DFT results

beta-mercury sulfide | PBEsol | length of lattice vector a: 5.889 Å | volumetric mass density: 7.566 g/cc | average nearest-neighbor distance: 2.550 Å | average nearest-neighbor distance around S (CN = 4): 2.550 Å [experimental value: a = 5.852 Å (sphalerite, 298 K), density = 7.7 g/cm³ (metacinnabar (α', cubic))]
MgZn2SeTe2 (I-4m2) | HSE06 | length of lattice vector a: 4.301 Å | volumetric mass density: 4.764 g/cc | average nearest-neighbor distance: 2.607 Å | average nearest-neighbor distance around Mg (CN = 4): 2.761 Å
Pb4Cd2S3Se3 (C2/m), under uniaxial strain of +2.25% in the [010] direction | HSE06 | length of lattice vector a: 7.247 Å | length of lattice vector b: 12.79 Å | lattice constant c: 7.251 Å | volumetric mass density: 7.354 g/cc | average nearest-neighbor distance: 2.845 Å | minimum first-shell distance around Pb: 2.915 Å
Al2NP (P3m1), +0.8% equibiaxial strain in (11-20) | r²SCAN | length of lattice vector a: 3.479 Å | lattice constant c: 5.801 Å | volumetric mass density: 2.720 g/cc | average nearest-neighbor distance: 2.027 Å | minimum first-shell distance around P: 2.249 Å | maximum distance from P to its first-shell neighbors: 2.370 Å
Nb2MoO8 (P1) | r²SCAN | length of lattice vector a: 3.855 Å | length of lattice vector b: 3.983 Å | lattice constant c: 10.27 Å | volumetric mass density: 4.393 g/cc | average nearest-neighbor distance: 1.824 Å | minimum first-shell distance around O: 1.717 Å
Hg2Zn3S2Te3 (R3m), +0.5% biaxial strain in the (10-10) plane | r²SCAN | length of lattice vector a: 4.248 Å | lattice constant c: 52.62 Å | volumetric mass density: 6.294 g/cc | average nearest-neighbor distance: 2.508 Å | minimum first-shell distance around Te: 2.628 Å | maximum distance from Te to its first-shell neighbors: 2.813 Å
Ti3Mo2Si2C7 (R3m), -1.5% biaxial strain in the (0001) plane | r²SCAN | length of lattice vector a: 3.170 Å | lattice constant c: 57.96 Å | volumetric mass density: 4.700 g/cc | average nearest-neighbor distance: 1.956 Å | minimum first-shell distance around Ti: 1.990 Å | maximum distance from Ti to its first-shell neighbors: 2.104 Å
Cu2ZnSnSe3Te (Cm), +2.4% equibiaxial strain in (001) | r²SCAN | length of lattice vector a: 8.430 Å | length of lattice vector b: 8.366 Å | lattice constant c: 7.030 Å | volumetric mass density: 5.641 g/cc | average nearest-neighbor distance: 2.476 Å | minimum first-shell distance around Zn: 2.493 Å
AlOCl (aluminum oxychloride) (Pmmn) | r2SCAN+D3(BJ) | length of lattice vector a: 3.139 Å | length of lattice vector b: 3.611 Å | lattice constant c: 7.793 Å | volumetric mass density: 2.949 g/cc | average nearest-neighbor distance: 2.002 Å | average nearest-neighbor distance around Al (CN = 6): 2.043 Å [experimental value: a = 3.61, b = 3.62, c = 7.67 Å (diffraction, on the paper's own axes), density = 2.6 g/cm³ (powder, X-ray density, X-ray diffraction)]
RhF3 (R-3c) | r²SCAN | length of lattice vector a: 4.883 Å | lattice constant c: 13.60 Å | volumetric mass density: 5.671 g/cc | average nearest-neighbor distance: 1.982 Å | average nearest-neighbor distance around Rh (CN = 6): 1.982 Å [experimental value: a = 4.873, c = 13.55 Å (RhF3 type)]
TaVAl (Imma) | r²SCAN | length of lattice vector a: 4.972 Å | length of lattice vector b: 5.077 Å | lattice constant c: 7.311 Å | volumetric mass density: 9.319 g/cc | average nearest-neighbor distance: 2.654 Å
CdSiP2 (I-42d), -1.5% biaxial strain in the (001) plane | r²SCAN | length of lattice vector a: 5.608 Å | lattice constant c: 10.66 Å | volumetric mass density: 4.012 g/cc | average nearest-neighbor distance: 2.322 Å | minimum first-shell distance around Cd: 2.549 Å | maximum distance from Cd to its first-shell neighbors: 2.549 Å [experimental value: unstrained CdSiP2 (chalcopyrite, I-42d): density = 3.97 g/cm³ (pycnometric); unstrained CdSiP2 (tetragonal, I-42d): a = 5.678, c = 10.423 Å]
BaZnO2 (barium zincate) (Cmcm) | r²SCAN | length of lattice vector a: 3.478 Å | length of lattice vector b: 11.99 Å | lattice constant c: 5.945 Å | volumetric mass density: 6.291 g/cc | average nearest-neighbor distance: 2.172 Å | minimum first-shell distance around Zn: 1.966 Å
Hf2AlSi2 (Immm), +0.8% equibiaxial strain in (010) | r²SCAN | length of lattice vector a: 3.876 Å | length of lattice vector b: 5.517 Å | lattice constant c: 7.817 Å | volumetric mass density: 8.744 g/cc | average nearest-neighbor distance: 2.557 Å | minimum first-shell distance around Hf: 2.775 Å
In4AlPAs4 (R3m) | HSE06 | length of lattice vector a: 4.230 Å | lattice constant c: 51.82 Å | volumetric mass density: 5.069 g/cc | average nearest-neighbor distance: 2.560 Å | minimum first-shell distance around Al: 2.455 Å | maximum distance from Al to its first-shell neighbors: 2.546 Å
La3ZnIn2 (P4/mmm), +0.75% equibiaxial strain in (001) | r²SCAN | length of lattice vector a: 3.863 Å | lattice constant c: 11.92 Å | volumetric mass density: 6.648 g/cc | average nearest-neighbor distance: 3.346 Å | minimum first-shell distance around Zn: 3.255 Å | maximum distance from Zn to its first-shell neighbors: 3.255 Å